DFT results

CeO<sub>8</sub>U<sub>3</sub> in Cmmm / HSE06 / theoretical E<sub>g</sub>^dir: 1.66 eV / calculated density: 10.06 g cm⁻³ / decomposition energy ΔE<sub>d</sub> (compound minus competing phases): 4 meV/atom
Cu3Nb2O8 in P-1 / r2SCAN+U / theoretical E<sub>g</sub>^dir: 1.91 eV / theoretical SOC-corrected band gap: 1.82 eV; vs experiment: Cu3Nb2O8 (P-1): band gap = 2.5 eV (film, 145 nm, 295 K, UV-vis absorption edge)